| Formula | Symmetry | System | Functional | Remark | Calculated energy gap [eV] | observed |
|---|---|---|---|---|---|---|
| LiNaNb2O6 | Pmm2, No. 25 | - | LDA | - | 1.72 | - |
| ZrTiMoLi | F-43m | - | HISS | - | 0.00 | - |
| AuCs3K2Sb2 | R-3m, No. 166 | +2.4% biaxial strain in the (0001) plane, other dimensions held | PBEsol+D3(BJ) | - | 0.80 | - |
| Hf2WAl3 | R-3m | +3% uniaxial strain along [0001], other dimensions held | HSE | - | 0.00 | - |
| GeO8Si2Ti | Immm, No. 71 | +0.8% biaxial strain in the (001) plane | HSE | - | 3.50 | - |
| MgO4Sn3 | Amm2, No. 38 | +1.5% shear strain between [010] and [100] | rVV10 | - | 0.99 | - |
| AlAs5Ga2Y2 | R3m, No. 160 | - | HSE | - | 1.25 | - |
| A15 AuV3 | - | - | GW (G₀W₀@PBEsol) | - | 0.00 | band gap 0 eV (A15, a metal, no gap) |
| Cu2In3TiZr2 | Amm2, No. 38 | - | HSE | - | 0.00 | - |
| Rb2KTlI4 | P2/m | - | HSE | - | 4.28 | - |
| LiIO3 | P63 | +1.6% biaxial strain in the (0001) plane, other dimensions held | PBEsol+D3(BJ) | - | 3.73 | unstrained LiIO3 (P63): band gap 4.37 eV (298 K) |
| BrS2Sb2ScSe2 | C2/m, No. 12 | -2% uniaxial strain along [010] | HSE06+D3(BJ) | - | 1.80 | - |
| HfSe2Te2Ti | Pm, No. 6 | - | optB88-vdW | - | 0.00 | - |
| GeRuZr2 | P21/m, No. 11 | - | HSE | - | 0.00 | - |
| epsilon-dititanium nitride | - | -2% biaxial strain in the (110) plane | r²SCAN | - | 0.00 | - |
| CaLaPd | I4mm, No. 107 | - | WC | - | 0.00 | - |
| Ge2O8SiSn | P2/m, No. 10 | - | r²SCAN | - | 2.64 | - |
| InGaBi2S2 | Cm | - | HSEsol+SOC | doubtful: the differences between the cells may be largely numerical noise or rounding | 0.43 | - |
| SrMoSe4 | I41/a | - | evGW@r2SCAN | - | 1.61 | - |
| Sn3GeO8 | Pmmm | - | HSE | - | 2.78 | - |
| niobium disilicide (NbSi2) | Cmcm, No. 63 | +2.4% biaxial strain in the (001) plane | rSCAN | - | 0.00 | unstrained NbSi2 (P6222): band gap 0 eV (a metal, no gap) |
| Ag2CsF6Rh | R-3, No. 148 | - | HSE12s+SOC | - | 4.49 | - |
| CoInSc2 | P4/mmm, No. 123 | -1.5% biaxial strain in the (100) plane, other dimensions held | WC | - | 0.00 | - |
| Al3CuPt4 | P4/mmm, No. 123 | - | HSE | - | 0.00 | - |
| InGa4Sb5 | I-4m2 | - | HSE | - | 0.57 | - |
| GaCuO2 | C2/m | - | r2SCANh | - | 2.12 | GaCuO2 (delafossite): optical gap 3.6 eV (direct absorption edge) |
| S6TiZr | Pm, No. 6 | +3.6% shear strain between [010] and [001] | HSE06+D3(BJ) | - | 1.42 | - |
| AlSiTi | P-62m, No. 189 | on the lattice of ScAlSi | AM05 | - | 0.00 | - |
| Cd3O4Zn | Pm, No. 6 | +1.8% shear strain between [001] and [010] | SOGGA11-X | - | 3.19 | unstrained Cd3O4Zn (alloy, Fm-3m): optical gap 2.8 eV |
| AuO2Rb | Cmcm, No. 63 | - | r2SCANh | - | 2.87 | - |
| Al5As3Sb2 | Cm, No. 8 | - | B1WC | - | 1.69 | - |
| CuIr3 | Cmmm, No. 65 | +2.4% uniaxial strain along [100] | HSE | - | 0.00 | - |